Simulation summary

r2SCAN meta-GGA gives AgAu5Si (P4/mmm) a mean atomic volume of 17.6 Å^3/atom. r2SCAN meta-GGA gives Y2Co5B4 (Fmmm) a mean atomic volume of 11.2 Å^3/atom. r2SCAN+rVV10 predicts that Ag₂CdSnSe₄ (Pm, monoclinic) has a mean atomic volume of 27.7 Å^3/atom. r2SCAN+rVV10 predicts that thortveitite-type Sc₂Si₂O₇ has a mean atomic volume of 11.4 Å^3/atom. Experiment gives it a volume of 11.47 Å³/atom (diffraction).